In<sub>2</sub>SnS [#122], (001) plane strained biaxially by -1.5% / DFT (PBEsol) / V/N 30.1 Å³/atom
RbHS [Cmcm], at 3 GPa / PET-OMat-S+D3(BJ) (machine-learned potential) / V/N 20.7 Å³/atom
Cd6S5Se [P31m] / Stillinger-Weber (force field) / V/N 25.3 Å³/atom
MgAl<sub>2</sub>Se<sub>2</sub>S<sub>2</sub> [#3] / DFT-LDA / V/N 22.5 Å³/atom
K<sub>2</sub>MgGeSeS<sub>3</sub> [#8] / r2SCAN+rVV10 / V/N 24.2 Å³/atom
PdNi2Ga [P4/mmm], +1.6% biaxial strain in the (110) plane / MS-PBEl / V/N 12.5 Å³/atom
Sb<sub>2</sub>Ge<sub>2</sub>O<sub>7</sub> [#12], external pressure of 12 GPa / DFT (PBEsol) / V/N 11.3 Å³/atom
Sn<sub>5</sub>GeSi<sub>3</sub>C<sub>3</sub> [#8], (010) plane strained biaxially by +2% / DFT-LDA / V/N 20.1 Å³/atom
Sc<sub>3</sub>InBi<sub>2</sub>O<sub>4</sub> [#38] / DFT (PBEsol) / V/N 17.5 Å³/atom
rhombohedral perovskite potassium niobium oxide, (0001) plane strained biaxially by +1% / SevenNet-0+D3(BJ) (machine-learned potential) / V/N 13.5 Å³/atom; vs experimental value: unstrained KNbO3 (P4mm): volume 12.98 Å³/atom (diffraction)
Zn<sub>3</sub>Al [#139] / MS2 / V/N 14.6 Å³/atom
V<sub>2</sub>Co<sub>3</sub>Ni [#65], external pressure of 5 GPa / WC / V/N 10.7 Å³/atom
In<sub>2</sub>AlPTe<sub>3</sub> [#8] / DFT-LDA / V/N 29.6 Å³/atom
MgScAu<sub>2</sub> [#194] / PET-MAD-S 1.6 (machine-learned potential) / V/N 19.4 Å³/atom
VCr3B2 [Fmm2], -0.8% uniaxial strain along [001] / PET-OMat-S (machine-learned potential) / V/N 9.7 Å³/atom
Pt<sub>5</sub>SnSb [#123] / r2SCAN meta-GGA / V/N 17.6 Å³/atom